Calculated properties

Q: What does band alignment in G0W0 (on r²SCAN's bands) give for a (010)-oriented surface of Ba4DyO(BO3)3 (Cm, No. 8) (atoms: as cut) (remark: from the mean of two faces 1.7 eV apart; 4f levels left out)?
A: The IP (G0W0) is 7.71 eV and the depth of the G0W0 quasiparticle conduction band edge below the vacuum level is 1.34 eV.

Task: estimate the band alignment in G0W0 (on r²SCAN's bands) result for a (001)-oriented surface of Ca4N2S (Pnma, No. 62).
Answer: IP (G0W0) 3.42 eV and depth of the G0W0 quasiparticle conduction band edge below the vacuum level 0.19 eV

Task: estimate the band alignment in G0W0 (on r²SCAN's bands) result for a (11-20)-oriented surface of LiBC (P63/mmc, No. 194) (remark: about 0.9 eV more on a face of like energy).
Answer: IP (G0W0) 4.62 eV and depth of the G0W0 quasiparticle conduction band edge below the vacuum level 2.91 eV

Task: estimate the band alignment in G0W0 (on r²SCAN's bands) result for a (100)-oriented surface of Zn(NO3)2·2H2O (P21/c, No. 14).
Answer: IP (G0W0) 10.02 eV and G0W0 electron affinity of the most stable surface 2.58 eV

Task: estimate the band alignment in G0W0 (on r²SCAN's bands) result for a (10-11)-oriented surface of CaZn2As2 (calcium zinc arsenide) (P-3m1, No. 164) (remark: about 0.6 eV more on a face of like energy).
Answer: IP (G0W0) 4.58 eV and G0W0 electron affinity of the most stable surface 3.14 eV

Task: estimate the band alignment in G0W0 (on r²SCAN's bands) result for a (001)-oriented surface of SnIrSe (tin iridium selenide) (P21/c, No. 14) (remark: about 0.5 eV more on a face of like energy).
Answer: IP (G0W0) 5.27 eV, depth of the G0W0 quasiparticle conduction band edge below the vacuum level 4.42 eV and Ev(InP) − Ev (G0W0, lowest-energy facet) -0.72 eV

Q: What does band alignment in G0W0 (on r²SCAN's bands) give for the (100) surface of CsTbZnSe3 (Cmcm) (atoms: as cut) (remark: 4f levels left out)?
A: The IP (G0W0) is 5.82 eV and the depth of the G0W0 quasiparticle conduction band edge below the vacuum level is 2.03 eV.

Experimentally, SnSe2 (P-3m1) has an electron affinity of 5.18 eV (n-type).
Task: estimate the band alignment in G0W0 (on r²SCAN's bands) result for a (0001)-oriented surface of 4H-SnSe2.
Answer: IP (G0W0) 6.65 eV and G0W0 electron affinity of the most stable surface 5.75 eV

Q: What does band alignment in G0W0 (on r²SCAN's bands) give for a (100)-oriented surface of Bi2O2(SO4) (C2/c, No. 15)?
A: The IP (G0W0) is 6.08 eV and the depth of the G0W0 quasiparticle conduction band edge below the vacuum level is 1.51 eV.

Q: What does band alignment in G0W0 (on r²SCAN's bands) give for a (100)-oriented surface of LaWBO6 (P21, No. 4)?
A: The IP (G0W0) is 9.64 eV and the depth of the G0W0 quasiparticle conduction band edge below the vacuum level is 3.32 eV.

Task: estimate the band alignment in G0W0 (on r²SCAN's bands) result for a (010)-oriented surface of MgCd2Te3 (magnesium cadmium telluride) (Cc, No. 9).
Answer: IP (G0W0) 6.65 eV, depth of the G0W0 quasiparticle conduction band edge below the vacuum level 4.21 eV, E_CBM − E(H⁺/H₂) at pH 7 (G0W0, vacuum energy scale) -0.19 eV, OER overpotential χ(O₂) supplied by the G₀W₀ valence band edge at pH 7 1.39 eV and limiting driving force for water splitting at pH 7 on the most stable surface (G0W0) -0.19 eV

Q: What does band alignment in G0W0 (on r²SCAN's bands) give for a (100)-oriented surface of Li2Tl2GeTe4 (Fmm2, No. 42)?
A: The IP (G0W0) is 5.45 eV and the G0W0 electron affinity of the most stable surface is 4.14 eV.

In the lab, the (110) surface of AlSb (F-43m) shows an ionisation energy of 5.22 eV ((110) face).
Q: What does band alignment in G0W0 (on r²SCAN's bands) give for the (110) surface of AlSb (F-43m)?
A: The IP (G0W0) is 5.70 eV.

Q: What does band alignment in G0W0 (on r²SCAN's bands) give for the (100) surface of Nd4O4S3 (Amm2) (remark: a learned potential puts a cut that couldn't be used 0.10 J/m² lower; 4f levels left out)?
A: The IP (G0W0) is 6.05 eV, the depth of the G0W0 quasiparticle conduction band edge below the vacuum level is 2.23 eV, the VBO relative to Si (G_0W_0, lowest-energy facet, positive for a VBM below that of Si) is 0.12 eV, the lower of the G0W0 electron and hole injection barriers from silicon is 0.12 eV and the G₀W₀ quasiparticle conduction-band discontinuity at the lowest-energy face with respect to Si is 2.39 eV.

Task: estimate the band alignment in G0W0 (on r²SCAN's bands) result for the (010) surface of TbSeBr (Pmmn) (remark: 4f levels left out).
Answer: IP (G0W0) 7.24 eV and depth of the G0W0 quasiparticle conduction band edge below the vacuum level 3.20 eV

Task: estimate the band alignment in G0W0 (on r²SCAN's bands) result for the (010) surface of alpha-Bi2O3 (P21/c).
Answer: IP (G0W0) 5.95 eV and depth of the G0W0 quasiparticle conduction band edge below the vacuum level 2.44 eV

Task: estimate the band alignment in G0W0 (on r²SCAN's bands) result for a (10-2)-oriented surface of double perovskite Ca3TeO6 (remark: about 1.8 eV more on a face of like energy).
Answer: IP (G0W0) 6.45 eV and depth of the G0W0 quasiparticle conduction band edge below the vacuum level 0.04 eV

Task: estimate the band alignment in G0W0 (on r²SCAN's bands) result for a (110)-oriented surface of Tl2ZnGeTe4 (I-42m, No. 121) (remark: about 1.0 eV more on a face of like energy).
Answer: IP (G0W0) 4.94 eV and G0W0 electron affinity of the most stable surface 4.02 eV

Task: estimate the G₀W₀@r²SCAN, with the vacuum from r²SCAN result for a (10-2)-oriented surface of CaSiO3 (P21/c, No. 14).
Answer: IP (G0W0) 8.30 eV and depth of the G0W0 quasiparticle conduction band edge below the vacuum level 0.21 eV

Task: estimate the band alignment in G0W0 (on r²SCAN's bands) result for a (110)-oriented surface of BiO2 (bismuth oxide) (C2/c, No. 15) (atoms: as cut, against: InP).
Answer: IP (G0W0) 6.49 eV, depth of the G0W0 quasiparticle conduction band edge below the vacuum level 4.34 eV, conduction-band discontinuity ΔEC with respect to InP (one-shot GW) 0.20 eV, Ev(InP) − Ev at the G0W0 level 0.50 eV and minimum carrier injection barrier from InP in G0W0 0.20 eV

Task: estimate the band alignment in G0W0 (on r²SCAN's bands) result for the (010) surface of ZrSnTe4 (Cmc21).
Answer: IP (G0W0) 5.09 eV and G0W0 electron affinity of the most stable surface 4.42 eV

Q: What does band alignment in G0W0 (on r²SCAN's bands) give for a (210)-oriented surface of BiAsSe3 (Pnma, No. 62) (against: water)?
A: The IP (G0W0) is 5.64 eV, the depth of the G0W0 quasiparticle conduction band edge below the vacuum level is 4.74 eV, the E_CBM − E(H⁺/H₂) at pH 7 (G0W0, vacuum energy scale) is -0.71 eV, the OER overpotential χ(O₂) supplied by the G₀W₀ valence band edge at pH 7 is 0.38 eV and the limiting driving force for water splitting at pH 7 on the most stable surface (G0W0) is -0.71 eV.

Q: What does band alignment in G0W0 (on r²SCAN's bands) give for a (001)-oriented surface of Pb4(CO3)Br6·H2O (P21/m, No. 11)?
A: The IP (G0W0) is 8.09 eV and the depth of the G0W0 quasiparticle conduction band edge below the vacuum level is 3.51 eV.

Task: estimate the band alignment in G0W0 (on r²SCAN's bands) result for a (0001)-oriented surface of hexagonal perovskite Ba5Nb4O15 (atoms: as cut).
Answer: IP (G0W0) 5.12 eV and depth of the G0W0 quasiparticle conduction band edge below the vacuum level 0.61 eV